Simulation summary

PBEsol predicts that β-V$_{2}$Zn$_{2}$O$_{7}$ (+1% biaxial strain in the (010) plane) has a longest Zn–X distance (X = first-shell neighbor) of 2.306 Å and a lattice strain perpendicular to the (010) planes of -1.244 %.
PBE+D3(BJ) gives ZrTiSn2S8 in P2/m (on the lattice of ZrTiSn2Se8) an average nearest-neighbor distance ⟨d$_{NN}$⟩ of 2.545 Å and a mean bond length between the S site and its 3 nearest neighbours of 2.585 Å.
PBE gives tetragonal GaIn$_{2}$Sb$_{3}$ in I-4m2 a formation enthalpy of -0.12 eV/atom.
PBEsol predicts that orthorhombic NbAg$_{3}$S$_{2}$Te$_{2}$ in Cmm2 has a volume of 26.2 Å³/atom.
PET-OMAD-S (machine-learned potential) predicts that hexagonal ordered Hf$_{0.375}$Zr$_{0.625}$N in P-6m2 (-0.75% uniaxial strain along [0001]) has a volume of 11.5 Å³/atom.
PBEsol+D3 gives In2SbAs in P-4m2 a lowest q = 0 optical phonon frequency ν$_{opt}$ (minus sign if imaginary) of 39.66 1/cm.
rev-vdW-DF2 predicts that monoclinic CoPt$_{3}$GeSi$_{3}$ in Pm (-0.5% biaxial strain in the (001) plane) has a near-Fermi-level density of states (DOS, window half-width ≈ 0.2 eV) of 0.290 states/eV per atom.
WC gives rhombohedral In$_{7}$Ag$_{4}$Sb in R3m (remark: doubtful: it includes the strain energy of another functional's geometry) a formation enthalpy of -0.01 eV/atom.
r2SCAN+rVV10 predicts that monoclinic WHg$_{2}$O$_{4}$ in C2/c has a volume of 16.1 Å³/atom.
PBEsol gives cubic FePd in Pm-3m (remark: not the ground state) a magnetic moment of 1.68 Bohr magnetons per atom. When Fe0.5Pd0.5 (alloy, Fm-3m) is measured, the saturation moment per atom is 1.604 μB.
LAK predicts that tetragonal TlAuSe$_{2}$ in I-4m2 (+1% biaxial strain in the (001) plane, other dimensions held) has a near-Fermi-level density of states (DOS, window half-width ≈ 0.2 eV) of 0.740 states/eV per atom and an average Fermi velocity of 3.768 10⁵ m/s.
r2SCAN+D3(BJ) gives monoclinic BiSbSeTe$_{2}$ in Cm a calculated bandgap of 0.19 eV.
PET-MAD-S 1.6+D3(BJ) (machine-learned potential) gives CdI2-type PtO$_{2}$ (+1.2% biaxial strain in the (0001) plane) a volume of 11.5 Å³/atom.
SCAN predicts that tetragonal GaScLa$_{2}$O$_{6}$ in P4/mmm has a calculated direct gap E$_{g}$,dir of 3.350 eV.
WC predicts that cubic perovskite MoBaO$_{3}$ has a lowest q = 0 optical phonon frequency ν$_{opt}$ (minus sign if imaginary) of 147.5 1/cm.
PET-OMat-S (machine-learned potential) predicts that CaCu5-type Co$_{5}$La (-0.5% uniaxial strain along [1-100]) has a strain-induced change in total energy of 0.040 meV atom⁻¹ and a stress along the uniaxial loading direction (positive for tension) of -0.279 GPa.
PBE gives cubic ordered Si$_{0.125}$Ge$_{0.875}$ in P-43m (-0.5% biaxial strain in the (001) plane) a ρ of 4.806 g cm⁻³, an average nearest-neighbor distance ⟨d$_{NN}$⟩ of 2.453 Å, a minimum first-shell coordination distance d$_{min}$ of Ge of 2.437 Å and a longest Ge–X distance (X = first-shell neighbor) of 2.480 Å.
rev-vdW-DF2 gives a 2D form of GeSc$_{2}$Se$_{2}$Te$_{2}$ (-0.5% biaxial strain in its plane) an average nearest-neighbor distance ⟨d$_{NN}$⟩ of 2.753 Å, an out-of-plane distance between the outermost atoms of 10.60 Å, a minimum first-shell coordination distance d$_{min}$ of Sc of 2.785 Å and a longest Sc–X distance (X = first-shell neighbor) of 2.843 Å.
PBE gives monoclinic C$_{2}$SiN$_{4}$ in Pm (remark: doubtful: it includes the strain energy of another functional's geometry) a formation enthalpy of 0.13 eV/atom.
PBE gives Ni4GeS8 in F-43m a formation enthalpy of -0.23 eV/atom.
optB88-vdW gives orthorhombic TiVSi$_{4}$ in F222 a near-Fermi-level density of states (DOS, window half-width ≈ 0.2 eV) of 0.333 states/eV per atom.
LDA gives a 2D form of Sb (remark: doubtful) a work function φ of 3.98 eV.
MEAM (force field) gives rock-salt TiC in Fm-3m (at 5 GPa) a volume of 10.6 Å³/atom. As measured, TiC (Fm-3m) at ambient pressure has a volume of 10.13 Å³/atom (diffraction).
PBE predicts that cubic InAu in Pm-3m (remark: doubtful: it includes the strain energy of another functional's geometry) has a structural energy difference relative to the Cm form of -21.98 meV atom⁻¹.